DFT results

PBEsol+U run on orthorhombic MnCu2SiSe2Te2 in #42 finished: net spin moment = 0.62 Bohr magnetons per atom
LDA run on tetragonal InFe8 in #139 finished: net spin moment = 2.05 Bohr magnetons per atom
WC run on tetragonal PtFe in #123, constrained to the TaPt lattice finished: net spin moment = 1.69 Bohr magnetons per atom; vs experimental value: unstrained PtFe (P4/mmm): net moment 1.7 μB/atom
rVV10+SOC run on trigonal Ga2NiO4 in #164 finished: net spin moment = 0.28 Bohr magnetons per atom
HSE06 run on tetragonal RuNdAsO in #129 finished: net spin moment = 0.75 Bohr magnetons per atom
LDA run on tetragonal PtCoBaP2 in #119 finished: net spin moment = 0.14 Bohr magnetons per atom
PBEsol run on tetragonal AlFeHfMo in #99 finished: net spin moment = 0.22 Bohr magnetons per atom
PBEsol run on NiMoO3 in R-3, +1% biaxial strain in the (0001) plane finished: net spin moment = 0.21 Bohr magnetons per atom